Simulation summary

trigonal AlGeTe$_{3}$ (space group P$\bar{3}$1m, no. 162) (on the lattice of InGeTe3) was studied in hybrid DFT (HSE06), where its theoretical bandgap energy equals 1.26 eV.
Within r2SCAN+D3(BJ), orthorhombic CH$_{3}$SiNO (space group Pnma, no. 62) is found to have a cell parameter a of 7.825 Å, a density ρ of 1.428 g/cm3, an average nearest-neighbor distance ⟨d$_{NN}$⟩ of 1.348 Å, a shortest N nearest-neighbour distance of 1.194 Å and a first-shell N bond distance (max.) of 1.194 Å. When CH3SiNO (Pnma) is measured, a = 7.96, b = 6.52, c = 7.1 Å (single crystal, 138 K, single-crystal X-ray diffraction, on the paper's own axes).